formula & symmetry & system & theory & result & measured \\
\hline
CdSnAs2 & Cm & on the lattice of HgSnAs2 & MS-B86bl & calculated band gap E$_{g}$ 0.00 eV & unstrained CdSnAs2 (chalcopyrite, I-42d): band gap 0.26 eV (0 K) \\
In6O3N2 & C2/m & - & SevenNet-l3i5 (machine-learned potential) & heat of formation -0.42 eV/atom & - \\
Ga$_{3}$N$_{2}$P & Cmc2$_{1}$ & - & HSE06 & electron band mass 0.18 m0 & - \\
alpha-nitrogen & Pa-3 & - & evGW@r2SCAN & calculated minimum direct energy gap 15.34 eV & N2 (Pa-3): optical gap 8.5 eV (film, 6 K, VUV absorption) \\